DFT results

HSE06 hybrid DFT gives Ra₂PoO in P4/nmm a calculated least direct gap of 2.46 eV, a calculated band gap with spin-orbit coupling of 1.72 eV and a calculated least direct gap with spin-orbit coupling of 1.72 eV.
HSE06 hybrid DFT gives Cs₃NaCr₂O₈ in P-3m1 a calculated least direct gap of 4.49 eV and a calculated band gap with spin-orbit coupling of 4.49 eV.
r2SCAN+rVV10 predicts that ZrTeS4 in Pmn21 has a calculated least direct gap of 1.33 eV and a calculated band gap with spin-orbit coupling of 1.23 eV.
GW (G₀W₀@r2SCAN) predicts that rock-salt barium telluride in Fm-3m has a calculated least direct gap of 3.43 eV, a quasiparticle weight at valence top of 0.78, a quasiparticle weight at conduction bottom of 0.81, a calculated band gap with spin-orbit coupling of 2.76 eV and a calculated least direct gap with spin-orbit coupling of 3.16 eV.
HSE06 hybrid DFT gives NaNS₂O₄F₂ in P2₁/c a calculated least direct gap of 7.64 eV and a calculated band gap with spin-orbit coupling of 7.64 eV.
HSE06 hybrid DFT gives Rb₂NaVCl₆ in Fm-3m a calculated least direct gap of 3.08 eV.
HSE06 hybrid DFT predicts that PdSeS in C2/m has a calculated least direct gap of 0.20 eV, a calculated band gap with spin-orbit coupling of 0.18 eV and a calculated least direct gap with spin-orbit coupling of 0.18 eV. As measured, PdSeS (PdS2 type) has a band gap of 0.65 eV. As measured, PdSeS (alloy, Pbca) has a band gap of 0.65 eV.
HSE06 hybrid DFT predicts that lecontite (NH₄NaSO₄·2H₂O) has a calculated least direct gap of 7.07 eV and a calculated band gap with spin-orbit coupling of 7.03 eV.
HSE06 hybrid DFT gives C₁₅H₁₇N₅O in P-1 a calculated least direct gap of 3.00 eV and a calculated band gap with spin-orbit coupling of 2.95 eV.
r2SCAN+U predicts that manganic sulfate in R-3 has a calculated least direct gap of 0.90 eV.
HSE06 hybrid DFT gives CsSrSmCl₆ in P-31c (remark: 4f levels left out) a calculated least direct gap of 6.82 eV.
HSE06 hybrid DFT gives Ca₂PuHfN₄ in P2/m a calculated least direct gap of 1.10 eV.
HSE06 hybrid DFT gives tin monosulfide in Cmc2₁ a calculated least direct gap of 1.58 eV, a calculated band gap with spin-orbit coupling of 1.38 eV and a calculated least direct gap with spin-orbit coupling of 1.55 eV. Measurements on SnS (herzenbergite, Pnma) find a band gap of 1.1 eV (indirect). Measurements on SnS (α, orthorhombic) find a smallest direct gap of 1.3 eV.
HSE06 hybrid DFT predicts that HoSbO₄ in P2₁/c (remark: 4f levels left out) has a calculated least direct gap of 4.41 eV, a calculated band gap with spin-orbit coupling of 4.31 eV and a calculated least direct gap with spin-orbit coupling of 4.41 eV.
r2SCAN meta-GGA gives Ag₃PtF₇ in Cm a calculated least direct gap of 1.64 eV and a calculated band gap with spin-orbit coupling of 1.41 eV.
HSE06 hybrid DFT gives TlSnSbO6 in P42nm a calculated least direct gap of 1.76 eV, a calculated band gap with spin-orbit coupling of 1.67 eV and a calculated least direct gap with spin-orbit coupling of 1.78 eV.
HSE06 hybrid DFT gives C₃H₈ClNO₂ in P2₁2₁2₁ a calculated least direct gap of 6.43 eV and a calculated band gap with spin-orbit coupling of 6.37 eV.
HSE06 hybrid DFT predicts that MnPa₆Br₁₅ in Im-3m has a calculated least direct gap of 0.62 eV.
r2SCAN meta-GGA predicts that K₃LiPb₃O₈ in R-3m has a calculated least direct gap of 1.58 eV and a calculated band gap with spin-orbit coupling of 1.59 eV.
HSE06 hybrid DFT predicts that FrReCl₆ in C2/c has a calculated least direct gap of 0.94 eV.
r2SCAN+U gives Na2TlPuBr6 in R3 a calculated least direct gap of 2.00 eV and a calculated band gap with spin-orbit coupling of 1.84 eV.
HSE06 hybrid DFT predicts that AuGaS₂ in R-3m has a calculated least direct gap of 2.44 eV, a calculated band gap with spin-orbit coupling of 1.47 eV and a calculated least direct gap with spin-orbit coupling of 2.25 eV.
HSE06 hybrid DFT gives RbCrSnCl₆ in P312 a calculated least direct gap of 2.77 eV and a calculated band gap with spin-orbit coupling of 2.73 eV.
HSE06 hybrid DFT predicts that Cu₂HgSiSe₃S in Cm has a calculated least direct gap of 1.08 eV, a calculated band gap with spin-orbit coupling of 1.04 eV and a calculated least direct gap with spin-orbit coupling of 1.04 eV.
r2SCAN meta-GGA predicts that K₃ErSb₂O₆ in P-3m1 (remark: 4f levels left out) has a calculated least direct gap of 3.61 eV, a calculated band gap with spin-orbit coupling of 3.14 eV and a calculated least direct gap with spin-orbit coupling of 3.53 eV.
HSE06 hybrid DFT predicts that BiMn2InO6 in R3 has a calculated least direct gap of 1.50 eV and a calculated band gap with spin-orbit coupling of 1.09 eV.
HSE06 hybrid DFT gives Cs₂RaNb₂O₇ in C2/m a calculated least direct gap of 4.01 eV, a calculated band gap with spin-orbit coupling of 3.62 eV and a calculated least direct gap with spin-orbit coupling of 3.84 eV.
HSE06 hybrid DFT predicts that TlSm₂F₇ in Cmmm (remark: 4f levels left out) has a calculated least direct gap of 6.90 eV.
r2SCAN+rVV10 gives Rb2Na3Br5 in C2/m a calculated least direct gap of 4.61 eV.
HSE06 hybrid DFT gives C9H13N3O4 in P-1 a calculated least direct gap of 4.31 eV and a calculated band gap with spin-orbit coupling of 4.04 eV.
HSE06 hybrid DFT predicts that BrF4·2HF in Pc has a calculated least direct gap of 2.68 eV.
r2SCAN+rVV10 gives K3IBr6 in P21/c a calculated least direct gap of 1.93 eV and a calculated band gap with spin-orbit coupling of 1.77 eV.